DFT results

formula & symmetry & system & functional & remark & result & experimental value \\
\hline
CoAl$_{3}$ & P4/mmm, no. 123 & - & r²SCAN & doubtful & average band velocity magnitude at E$_{F}$ 6.142 10⁵ m/s & - \\
ordered YTa$_{0.5}$Nb$_{0.5}$O$_{4}$ & C2, no. 5 & - & DFT-LDA & doubtful: it includes the strain energy of another functional's geometry & E$_{form}$ -3.71 eV atom⁻¹ & - \\
RbC$_{8}$ & P6/mmm, no. 191 & +3% (0001) biaxial strain & GGA-PBE & doubtful & strain along the (0001) plane normal -2.854 % & - \\
wurtzite MnN & - & - & r²SCAN & - & magnetization M 1.08 μ_B/atom & - \\
WP & F-43m & - & WC & - & calculated energy gap 0.00 eV & WP (Pnma): band gap 0 eV (a metal, no gap) \\
ordered MnSe$_{0.5}$Te$_{0.5}$ & P2/m, no. 10 & - & vdW-DF-cx & - & largest single-site spin moment (m$_{max}$) 4.098 Bohr magnetons & - \\
Ti$_{3}$W$_{2}$VN$_{6}$ & Amm2, no. 38 & under 4 GPa & PET-OMat-S (machine-learned potential) & - & average volume per atom 9.5 Å³ per atom & - \\
fluorite-type SiO$_{2}$ & - & - & GGA-PBE & - & energy difference ΔE with respect to the P3121 phase 1262 meV/atom & - \\
anatase HfO$_{2}$ & - & - & GGA-PBE & - & shear modulus (VRH average) 50.17 GPa; polycrystalline Young's modulus (Hill) 138.0 GPa; energy difference ΔE with respect to the Pca21 phase -34.61 meV/atom; Poisson's ratio ν$_{H}$ in the Hill approximation 0.376; isotropic aggregate V$_{P}$ 5.530 km/s & HfO2 (P21/c): shear modulus 109.2 GPa (powder, sonic resonance at room temperature); HfO2 (monoclinic, P21/c): Young's modulus 246 GPa (ceramic, 298 K); HfO2 (phase not stated): Poisson's ratio 0.2 \\
Pb$_{7}$GeO$_{8}$ & Cm, no. 8 & +1% (001) biaxial strain & GGA-PBE & - & calculated minimum direct band gap 1.131 eV & - \\
Na2Y2V3O10 & I4/mmm & - & PBE+U & - & a-axis lattice constant 3.862 Å; c lattice constant 27.31 Å & - \\
VWO$_{5}$ & I4mm, no. 107 & under 6 GPa & GGA-PBE & - & average volume per atom 16.2 Å³ per atom & - \\